- Li2TlSbBr6 in R-3: GAM formation energy per atom -1.10 eV per atom
- AgSnGaF$_6$ in P312, -3% biaxial (11-20) strain at constant perpendicular cell length: HSE06 calculated minimum direct energy gap 4.505 eV
- NbMo$_3$ in P4/mmm: rSCAN (remark: doubtful) mean carrier speed at the Fermi energy 7.000 10⁵ m/s
- Mg$_5$CdO$_6$ in P-6m2, cell parameters taken from Mg$_5$ZnO$_6$: HSE06 calculated band gap 3.39 eV
- ScZrBi in P4/nmm: MACE-MPA-0 (machine-learned potential) average volume per atom 24.5 Å^3/atom
- La$_2$HfO$_5$ in C2/c: PBEsol average volume per atom 14.9 Å^3/atom
- MoAlC in P4/nmm: WC (remark: doubtful: it includes the strain energy of another functional's geometry) formation energy per atom 0.09 eV per atom
- YHf$_2$N$_3$ in P-3m1: PBEsol average volume per atom 12.2 Å^3/atom
- Ruddlesden-Popper Ba$_2$ZrO$_4$ in I4/mmm: r2SCAN (remark: without LO-TO splitting) highest phonon wavenumber at q = 0 (without LO–TO splitting) 533 cm^-1
- WC-type NbN in P-6m2, under uniaxial strain of -2% in the [11-20] direction: r2SCAN lowest q = 0 optical phonon frequency ν$_{opt}$ (minus sign if imaginary) 525.9 cm^-1
- MgPb$_2$SnSe$_3$S in Pm: MACE-MPA-0 (machine-learned potential) compression modulus 36 GPa
- KLiAgVTe4 in I-4: HSE06 calculated band gap 0.67 eV
- ordered Cd$_{0.2}$Hg$_{0.4}$Zn$_{0.4}$Se in I-4m2, -2% biaxial strain parallel to (001): PET-OMat-S (machine-learned potential) average volume per atom 27.2 Å^3/atom
- Ti$_4$C in I4$_1$/amd: PBEsol formation energy per atom -0.30 eV per atom
- ordered BeZnS$_{1.5}$Se$_{0.5}$ in Pm: WC m$_e$* 0.26 m₀
- MoNiGa in Imma: PET-OMat-S (machine-learned potential) (remark: without LO-TO splitting) highest phonon wavenumber at q = 0 (without LO–TO splitting) 400 cm^-1
- IrRh$_2$P$_3$I$_5$Cl in Cm: HISS (remark: doubtful: it includes the strain energy of another functional's geometry) energy relative to the composition-weighted average of Rh$_3$P$_3$I$_5$Cl and Ir$_3$P$_3$I$_5$Cl in their P31m forms -2.112 meV per atom
- Ti$_2$W$_2$CN in Imm2: PBEsol electrical resistivity at 300 K 42.3 uOhm cm
- BaAl2Ga2 in I4/mmm: PBEsol electrical resistivity at 300 K 27.0 uOhm cm
- ordered In$_{0.8}$Al$_{0.2}$P in I-4m2: TASK calculated band gap 2.17 eV; vs measured: In0.8Al0.2P (P63mc): band gap 1.8 eV (nanostructure, 300 K, broad cathodoluminescence peak assigned to the shell)
- TaPt$_2$Cu in Pmmm: r2SCAN lattice parameter along the a axis 2.805 angstrom, unit cell dimension b 3.809 angstrom, lattice parameter c 5.562 angstrom, crystal density 17.73 g cm⁻³, ⟨d$_{NN}$⟩ 2.719 angstrom
- RuSi$_2$ in P4/mmm: HSE06 lowest q = 0 optical phonon frequency ν$_{opt}$ (minus sign if imaginary) 198.5 cm^-1
- θ-MnN, +0.8% biaxial strain parallel to (001): optPBE-vdW electronic DOS in a window of about ±0.4 eV centered on the Fermi energy 0.481 states/eV per atom, largest local spin magnetic moment μ$_{spin}$ 3.121 μB, strain energy per atom 1.858 meV per atom, avg. in-plane stress (+ = tension) 3.444 GPa; vs measured: unstrained MnN (theta-MnN, tetragonally distorted NaCl type, I4/mmm): ordered moment 3.3 μB (for Mn, 300 K, neutron powder diffraction)
- Ga2N in P63mc: r2SCAN electronic DOS in a window of about ±0.2 eV centered on the Fermi energy 0.139 states/eV per atom
- La$_2$CoGa in R3m: HSE06 (remark: doubtful: the average over energy may be far from the value at the Fermi level itself, and can even change the other way) electronic DOS in a window of about ±0.2 eV centered on the Fermi energy 0.439 states/eV per atom
- SrSc$_2$O$_4$ in P2$_1$/m: r2SCAN static relative permittivity 15.0
- IrPdO$_2$ in R-3m: PET-OMAD-S (machine-learned potential) compression modulus 204 GPa
- V$_2$Nb$_3$N$_5$ in P-6m2: PET-OMat-S (machine-learned potential) (remark: without LO-TO splitting) highest phonon wavenumber at q = 0 (without LO–TO splitting) 668 cm^-1
- K4SeSO6 in P3m1: PBEsol average volume per atom 18.4 Å^3/atom
- YBi3O4Se2 in Amm2, +0.5% biaxial strain in the (001) plane: PET-MAD-S 1.6 (machine-learned potential) strain energy per atom 0.597 meV per atom, avg. in-plane stress (+ = tension) 1.032 GPa
- ZnSe in R3m: PBEsol average volume per atom 22.4 Å^3/atom; vs measured: ZnSe (F-43m): volume 22.55 Å³/atom (diffraction)
- ZnS in P3m1: r2SCAN average volume per atom 19.6 Å^3/atom; vs measured: ZnS (16-layer polytype, P63mc): volume 19.78 Å³/atom (diffraction)